Calculated properties

When PrMnSi2 (Cmcm) is calculated with DFT-r2SCAN (remark: 4f moments left out), the magnetic moment is 0.00 μB per atom. When it is measured, the saturation moment per atom is 1 μB (powder, in a saturating field, 4.2 K, magnetisation extrapolated to infinite field).